Calculated properties

cubic K2SnBr6 (space group Fm-3m), +0.8% biaxial strain in the (001) plane
functional: DFT-r2SCAN
volume: 33.7 Å³ per atom

trigonal Ge3Si8Sn (space group P3m1), biaxially strained by -1.2% in the (0001) plane
functional: MACE-MPA-0 (machine-learned potential)
volume: 21.9 Å³ per atom

hexagonal Al3C5Hf3 (space group P63/mmc), biaxially strained by +2% in the (10-10) plane
functional: SevenNet-l3i5 (machine-learned potential)
volume: 12.3 Å³ per atom

shandite Ni3Pb2S2, biaxially strained by -1.5% in the (0001) plane
functional: SevenNet-l3i5 (machine-learned potential)
volume: 18.1 Å³ per atom
observed: unstrained Ni3Pb2S2 (R-3m): volume 17.51 Å³/atom (diffraction)

anatase O2Ti, uniaxial [110] strain of +1%
functional: Buckingham (force field)
volume: 11.4 Å³ per atom
observed: unstrained O2Ti (I41/amd): volume 11.17 Å³/atom (diffraction)

rhombohedral CoNi4Si10 (space group R-3m), uniaxial [0001] strain of -1.5%
functional: DFT-PBEsol
volume: 12.8 Å³ per atom

orthorhombic BaO6SrZr2 (space group Pmm2)
functional: PET-MAD-S 1.6+D3(BJ) (machine-learned potential)
remark: doubtful: the cell's symmetry or starting geometry may have kept it from a lower structure
volume: 14.4 Å³ per atom

rhombohedral C5Ti4W (space group R-3m)
functional: DFT-PBE
volume: 10.2 Å³ per atom

rhombohedral As2B4PSb (space group R3m)
functional: DFT-PBEsol
volume: 14.2 Å³ per atom

Mn2Fe5PtB4 (space group Pm)
functional: PET-OMat-S (machine-learned potential)
volume: 9.6 Å³ per atom

Ti2NbTa2C5 (space group R3m), -2% uniaxial strain along [1-100]
functional: PET-OMat-S (machine-learned potential)
volume: 10.8 Å³ per atom

zinc blende GaP (space group F-43m)
functional: PBE+D3(BJ)
volume: 20.2 Å³ per atom
observed: volume 20.24 Å³/atom (diffraction)